First-principles data

- monoclinic Tl₃PaV₂S₆ in C2/m, monoclinic: DFT-HSE06 calculated band gap 1.11 eV
- hexagonal KHgSb in P6₃/mmc, hexagonal: DFT-HSE06 calculated band gap 0.00 eV [experiment: band gap = 0.2 eV (roughly, an indirect gap, at 10 K, by angle-resolved photoemission, on a single crystal)]